First-principles data

Formula; Space group; Method; Volume per atom [A^3/atom]; observed
Pb2LaNbO6; Pmm2; GGA-PBEsol; 17.2; -
3R-WS₂; -; optB88-vdW; 18.5; volume 17.74 Å³/atom (diffraction)